Simulation summary

crystal; symmetry; case; functional; remark; result; experiment
orthorhombic gadolinium scandate; -; +3% biaxial strain in the (001) plane; HSEsol; -; theoretical band gap 5.89 eV; -
Sr2LaNbO6; Pmm2; +3% biaxial strain in the (001) plane; PET-OMat-S (machine-learned potential); -; atomic volume 18.4 Å³/atom; -
Fe2GaSb; P2_1; -2.4% biaxial strain in the (001) plane; PBE; -; "DOS within ~0.2 eV of EF 0.902 states/eV per atom; spin polarization near the Fermi level -55.93 %; highest spin moment of any atom 1.786 Bohr magnetons; ΔE vs. the undeformed cell 11.00 meV per atom; mean in-plane stress (negative in compression) -4.987 GPa"; -
perovskite magnesium metagermanate; -; -3% uniaxial strain along [001]; MACE-MPA-0 (machine-learned potential); -; atomic volume 9.4 Å³/atom; unstrained MgGeO3 (C2/c): volume = 10.88 Å³/atom (293 K, diffraction)
TiSiS2; Pmm2; +0.5% uniaxial strain along [100]; PBE+D3(BJ); -; "unit-cell parameter a 3.278 Å; unit-cell parameter b 3.319 Å; unit cell dimension c 6.061 Å; mass density 3.528 g/cm^3; mean nearest-neighbour distance 2.446 Å; min. Ti–1NN distance 2.501 Å"; -
NbSSe; -; free-standing 2D crystal, +1% biaxial strain in its plane; PBE; -; "DOS within ~0.2 eV of EF 0.968 states/eV per atom; ΔE vs. the undeformed cell 2.816 meV per atom; average in-plane stress (tensile positive) 1.248 N/m"; -
InGa3P4; R3m; +3% biaxial strain in the (0001) plane; PBEsol; -; (0001) out-of-plane strain -1.390 %; -
Ag2V3S6Te; P-62m; +2.4% uniaxial strain along [1-100], other dimensions held; r²SCAN; -; "mean nearest-neighbour distance 2.402 Å; min. Te–1NN distance 2.644 Å; longest Te bond length in the first coordination shell 2.644 Å"; -
NaMnWO4; P4_122; -; PBE+U; -; "unit-cell parameter a 6.460 Å; unit cell dimension c 8.802 Å"; -
HfTiNb2Si4; Pm; -; LDA; -; DOS within ~0.2 eV of EF 0.500 states/eV per atom; -
RhIrO4; Cmmm; +1.6% uniaxial strain along [001], other dimensions held; PBEsol; -; "mean nearest-neighbour distance 1.953 Å; min. Rh–1NN distance 1.976 Å; longest Rh bond length in the first coordination shell 1.999 Å"; -
polar orthorhombic hafnia; Pca2_1; at 7.5 GPa; r²SCAN; -; harmonic average of the effective mass of holes over crystal directions 1.979 m0; -
rhombohedral BTO; -; +1.5% uniaxial strain along [0001]; rigid-ion Morse (force field); doubtful; "ΔE vs. the undeformed cell 2.704 meV per atom; stress along the uniaxial loading direction (positive for tension) 4.508 GPa"; -
TaNb2WO8; Cmm2; -; PBEsol; -; E_f -2.46 eV atom⁻¹; -
GeSi2N4; Cc; -0.5% uniaxial strain along [010]; GFN1-xTB (tight binding); doubtful; harmonic average of the effective mass of holes over crystal directions 2.759 m0; -
BST50 (BaSrTi2O6); P4/mmm; +1.5% uniaxial strain along [001]; PBE; -; mean transverse strain ε_trans -0.365 %; -